First-principles data

Task: estimate the PBE0 result for SnGe5N8 (R-3m).
Answer: calculated band gap 3.64 eV

Q: What does DFT (PBEsol) give for tetragonal yttrium oxytelluride (I4/mmm) ((001)-plane biaxial strain: +1%)?
A: The static permittivity is 24.9.

Task: estimate the DFT (PBEsol) result for tetragonal CrMnBa2O6 (P4/mmm) (remark: not the ground state).
Answer: volume 11.7 Å³/atom

Task: estimate the PET-OMat-S (machine-learned potential) result for cubic trizinc diantimonide (Pn-3m).
Answer: volume 26.3 Å³/atom

Q: What does DFT (PBE) give for Fe2PtPd (P4/mmm) (spins alternating (100) planes)?
A: The calculated band gap is 0.00 eV.

Task: estimate the DFT (r2SCAN) result for hexagonal lanthanum chloride (P63/m) (at a pressure of 4 GPa).
Answer: volume 24.4 Å³/atom

Task: estimate the GFN1-xTB (tight binding) result for monoclinic C2GeSi (C2/m) (at a pressure of 6 GPa).
Answer: density of states within about 0.2 eV of the Fermi level 0.192 states/eV per atom

Q: What does PBE+U give for tetragonal Cr2SeO6 (P42/mnm)?
A: The net moment is 0.00 μB/atom.

Task: estimate the SevenNet-l3i5 (machine-learned potential) result for cubic Mn2IrFe (Fm-3m) (uniaxial strain ∥ [001]: -0.5%).
Answer: energy relative to the unstrained cell 0.184 meV/atom and uniaxial stress, positive in tension -0.845 GPa

Q: What does DFT-LDA give for ZrTaNbN3 (Imm2) (+2.4% biaxial strain in the (001) plane)?
A: The density of states within about 0.2 eV of the Fermi level is 0.423 states/eV per atom, the energy relative to the unstrained cell is 19.86 meV/atom and the mean in-plane stress, positive in tension is 11.85 GPa.

Q: What does HSE06@PBE give for SnHfO4 (Pmn21)?
A: The calculated smallest direct gap is 4.091 eV.

Task: estimate the DFT (PBEsol) result for hexagonal GaAlNi8La2 (P-6m2).
Answer: lattice constant a 5.115 Å, lattice constant c 7.653 Å, density 8.085 g/cm³ and mean distance to the nearest neighbour 2.498 Å

Task: estimate the PBE0 result for trigonal Al2YbYO6 (P-3m1) (sheared by +1.2% between the [1-100] and [0001] axes) (remark: 4f levels left out).
Answer: calculated smallest direct gap 6.500 eV

Q: What does hybrid DFT (HSE06) give for orthorhombic NbTaO5 (Amm2) (remark: doubtful: the cells may differ in a second way, such as a distortion that only some of them made, so their differences needn't come from the stated change)?
A: The calculated band gap is 2.99 eV.

Task: estimate the WC result for cubic AgTaO3 (Pm-3m).
Answer: density of states within about 0.2 eV of the Fermi level 1.321 states/eV per atom

Q: What does DFT (PBEsol) give for monoclinic SnZrGe2O8 (P2/m)?
A: The volume is 11.0 Å³/atom.

Q: What does DFT (PBE) give for orthorhombic CoRuMoNb (Pmmm) ((100)-plane biaxial strain: +1%)?
A: The density of states within about 0.2 eV of the Fermi level is 1.047 states/eV per atom and the mean Fermi velocity is 4.492 10⁵ m/s.

Q: What does DFT (PBE) give for rhombohedral Nb3TaN4 (R-3m) (at a pressure of 8 GPa)?
A: The volume is 10.5 Å³/atom.

Task: estimate the PBE0@PBE result for hexagonal Mo3WS8 (P-6m2) ((0001)-plane biaxial strain: +1%).
Answer: calculated band gap 1.89 eV

Task: estimate the rev-vdW-DF2 result for ruthenium.
Answer: volume 13.7 Å³/atom
In experiments on it, the volume is 13.55 Å³/atom (diffraction).

Task: estimate the PBE+D3(BJ) result for AlB5P6 (Amm2).
Answer: volume 16.5 Å³/atom

Q: What does DFT-LDA give for monoclinic aluminum tantalate (C2/m) ((001)-plane biaxial strain: -3%)?
A: The calculated band gap is 4.06 eV.

Q: What does DFT (PBE) give for Pt2GeSi (Pmn21)?
A: The density of states within about 0.2 eV of the Fermi level is 0.243 states/eV per atom.

Q: What does PBE+D3(BJ) give for trigonal BiBe2I (P3m1) (remark: doubtful)?
A: The shear modulus (Hill average) is 13.03 GPa, the Young's modulus (Hill average) is 32.93 GPa, the elastic constant C11 is 68.30 GPa, the elastic constant C12 is 49.05 GPa, the elastic constant C13 is -1.23 GPa and the elastic constant C33 is 27.08 GPa.

Task: estimate the B3LYP result for scheelite-type sodium pertechnetate (I41/a).
Answer: calculated smallest direct gap 4.579 eV

Q: What does DFT (PBEsol) give for tetragonal GeZrSi2O8 (I-4m2)?
A: The lowest optical phonon at the zone centre (negative if imaginary) is -72.38 cm⁻¹.

Task: estimate the DFT-LDA result for tetragonal GaIn3Te4 (I422) (at a pressure of 1.5 GPa).
Answer: calculated band gap 0.00 eV

Q: What does DFT (PBE) give for orthorhombic VZrN2 (Pmm2)?
A: The density of states within about 0.2 eV of the Fermi level is 0.639 states/eV per atom, the mean Fermi velocity is 2.342 10⁵ m/s, the spin polarisation near the Fermi level is -30.93 % and the largest spin moment on one atom is 0.367 μB.

Q: What does PET-OMat-S (machine-learned potential) give for MnP-type NiSi (Pnma) (+4.5% shear strain between [010] and [100]) (remark: doubtful: it relaxed to a cell whose proportions differ from the given one's by over 8%)?
A: The energy relative to the unstrained cell is 9.063 meV/atom and the shear stress is 5.304 GPa.

Q: What does PBE+D3(BJ) give for trigonal NbSnS2Se2 (P3m1) (at a pressure of 4 GPa)?
A: The lattice constant a is 3.454 Å, the lattice constant c is 11.51 Å, the density is 6.055 g/cm³, the mean distance to the nearest neighbour is 2.562 Å, the shortest distance from Nb to its first shell of neighbours is 2.467 Å and the longest distance from Nb to its first shell of neighbours is 2.605 Å.

Q: What does PBE0 give for cubic ZrSnO3 (Pm-3m)?
A: The calculated band gap is 3.36 eV.

Task: estimate the rev-vdW-DF2 result for hexagonal TiWSe2Te2 (P-6m2).
Answer: energy of formation -0.50 eV/atom